Calculated properties

## Li2HCl in R-3m, +2% (0001) biaxial strain
PBEsol results
(0001) out-of-plane strain: -0.802 %

## K2InBiBr6 in R3
PBEsol results
calculated min. direct gap: 1.391 eV

## CoPt4 in I4/mmm
PBEsol results
electronic DOS in a window of about ±0.2 eV centered on the Fermi energy: 1.372 states/eV per atom
degree of spin polarisation around E_F: -8.77 %
Hill-averaged shear modulus G_H: 91.65 GPa
E_Hill: 247.3 GPa
second-order elastic constant C11: 461.1 GPa
second-order elastic constant C12: 159.4 GPa

## Pb2Hg6Se4Te3S in Fmm2
HSE06 results
ΔH_f: -0.28 eV per atom

## Cs2RbLaF6 in Fm-3m
SOGGA results
CBM effective mass: 0.49 m₀

## HgI in I4/mmm, at 2 GPa
GW (G0W0@r2SCAN) results
calculated band gap: 2.15 eV
measured: HgI (I4/mmm): band gap 2.37 eV (at 300 K, by optical absorption, on a single crystal)

## LaAlSe3 in Pm-3m
PBEsol results
remark: without LO-TO splitting
maximum zone-center phonon frequency (no LO-TO splitting): 321 cm⁻¹

## C2H4S2 in Pna21, shear strain of +1.5% between the [010] and [100] directions
B3LYP results
remark: doubtful: the cell may not be fully relaxed
calculated band gap: 3.53 eV

## Hf2TiNi4Ge4 in Immm
PBEsol results
V/N: 14.2 Å³ per atom

## C2H7N3S2 in P-1
HSE06+D3(BJ) results
ΔH_f: -0.03 eV per atom

## RuFeP2 in P21/m, +1% biaxial strain in the (001) plane
PBEsol results
unit cell dimension a: 5.366 Å
lattice parameter b: 3.079 Å
c lattice constant: 5.905 Å
density ρ: 7.451 g/cc
average nearest-neighbor distance: 2.266 Å
shortest Ru nearest-neighbour distance: 2.355 Å

## EuZn in Pnma, at the lattice parameters of EuAg
PET-OMat-S (machine-learned potential) results
Hill-averaged shear modulus G_H: 10.51 GPa
E_Hill: 27.41 GPa
Poisson's ratio (Voigt–Reuss–Hill average): 0.304
longitudinal wave speed c_L in a polycrystal: 2.470 km/s
shear sound speed (polycrystalline): 1.310 km/s
Θ_D (elastic): 141.1 K

## CaS2C2O6Cl6 in R-3
r2SCAN+D3(BJ) results
CBM effective mass: 1.56 m₀

## Cr4CP3 in C2, at 4 GPa
r2SCAN results
maximum distance from Cr to its first-shell neighbors: 2.517 Å
relative volume variation: -3.431 %

## BaHSI in P63mc
HSE06 results
CBM effective mass: 0.72 m₀

## Zr4Si4Te2SeS in Imm2
r2SCAN results
remark: doubtful: it includes the strain energy of another functional's geometry
total energy with respect to the I4mm-ordered phase: 16.66 meV per atom

## Mn4VFeSi2N2 in I422
r2SCAN results
net magnetization: 1.02 μ_B/atom

## In5GaP5As in P3m1
PBEsol+D3 results
calculated band gap: 0.21 eV

## Sb2S3 in R-3c
LDA results
m_h* (harmonic average over directions): 0.910 m₀

## Mo3Pt5 in Pmm2, +2.4% uniaxial deformation along [100]
MEAM (force field) results
total energy per atom referenced to zero strain: 3.287 meV per atom
axial stress under uniaxial loading (tensile positive): 2.877 GPa

## Mn2IrCo2PdGa2 in P-4m2, at 4 GPa
r2SCAN results
V/N: 12.8 Å³ per atom

## CsPbI3 in Cmcm
mTASK results
E_onset (α = 10 μm⁻¹): 3.869 eV
R at 589 nm: 11.05 %
refractive index n (λ = 589 nm): 1.996
Im(ñ) at 589 nm: 0.000
refractive index n (λ = 193 nm): 1.102
Im(ñ) at 193 nm: 1.437
measured: CsPbI3 (phase not stated): refractive index 2.46 (at 435 nm)

## NaSe in Cmce
TASK results
CBM effective mass: 0.71 m₀

## SrSiNbVO8 in P3
LDA+U results
V/N: 13.6 Å³ per atom